Ga2 O3 in No. 148 by rMS-RPBEl (remark: doubtful: the cell isn't fully relaxed) => cell volume per atom 10.5 A^3/atom [measured: Ga2 O3 (C2/m): volume 10.44 Å³/atom (273 K, diffraction)]
pyrite-type GeN2 in No. 205 by DFT-r2SCAN => cell volume per atom 8.6 A^3/atom
CsCl-type RhHf by MS2 => cell volume per atom 17.0 A^3/atom [measured: volume 16.80 Å³/atom (diffraction)]
Be4Se3O in P-43m, +2% uniaxial strain along [110] by DFT (LDA) => cell volume per atom 13.6 A^3/atom
antiperovskite Mn4N in No. 221, +0.5% strain applied along the [001] axis by DFT-PBEsol (remark: doubtful) => cell volume per atom 10.0 A^3/atom [measured: unstrained Mn4N (Pm-3m): volume 11.57 Å³/atom (diffraction)]
Cl2 Ge1 in No. 62 by PET-MAD-S 1.6+D3(BJ) (machine-learned potential) => cell volume per atom 29.6 A^3/atom
Sc2AlN3 in Immm, at 4 GPa by PET-MAD-S 1.6 (machine-learned potential) => cell volume per atom 10.2 A^3/atom
MgCN2 in R-3m, +2% uniaxial strain along [0001] by DFT (LDA) => cell volume per atom 10.7 A^3/atom